At the PET-OMat-S (machine-learned potential) level, AgSn2Sb (R-3m) shows a GH of 16.74 GPa, an aggregate Young's modulus Y (VRH) of 44.50 GPa, a second-order elastic constant C11 of 68.28 GPa, a second-order elastic constant C12 of 28.89 GPa, a second-order elastic constant C13 of 35.50 GPa and a second-order elastic constant C33 of 55.66 GPa.
At the r2SCAN+rVV10 level, In2ScSbTe6 (Pm, monoclinic) shows a me* of 0.48 m₀.
At the DFT-PBEsol level, Mo2W5 (R-3m) (on the lattice of Ti2W5) shows a mean density of states in a window of roughly ±0.2 eV centred on EF of 0.490 states/eV per atom.
At the DFT-r2SCAN level, Be3Mg2S4Se (Imm2, orthorhombic) (remark: without LO-TO splitting) shows a highest-frequency Γ mode without LO–TO splitting of 598 1/cm.
According to r2SCAN+SOC, PtLaSi3 (I4mm, tetragonal) (on the lattice of LaPtGe3) has a mean density of states in a window of roughly ±0.2 eV centred on EF of 0.279 states/eV per atom.
According to DFT-HSE06, SrHg3Ga (I4mm) (-1.5% uniaxial strain along [100]) has a computed VBM–CBM gap of 0.00 eV.
According to DFT-r2SCAN, Tl2GeClBr3 (Immm, orthorhombic) (remark: without LO-TO splitting) has a highest-frequency Γ mode without LO–TO splitting of 124 1/cm.
According to DFT-r2SCAN, Ba4P2FBr (P2/m, monoclinic) has a formation enthalpy of -2.02 eV/atom.
According to EAM (force field), AuPd4 (C2/m, monoclinic) has a GH of 42.34 GPa, an aggregate Young's modulus Y (VRH) of 118.0 GPa, a polycrystalline Poisson's ratio ν (Hill average) of 0.394, a speed of sound (longitudinal, polycrystalline) of 4.209 km s⁻¹, a transverse sound velocity vt of the polycrystalline aggregate of 1.763 km s⁻¹ and a ΘD (elastic) of 239.8 K.
At the DFT-HSE06 level, BiScO3 (C2/m, monoclinic) shows a V/N of 14.3 Å^3/atom. When BiScO3 (C2) is measured, the volume is 13.73 Å³/atom (diffraction).
At the DFT (LDA) level, Pd4Nb (I4/m, tetragonal) shows a computed VBM–CBM gap of 0.00 eV.
At the HSE12 level, Pt5Au (P4/mmm) (remark: without LO-TO splitting) shows a highest-frequency Γ mode without LO–TO splitting of 197 1/cm.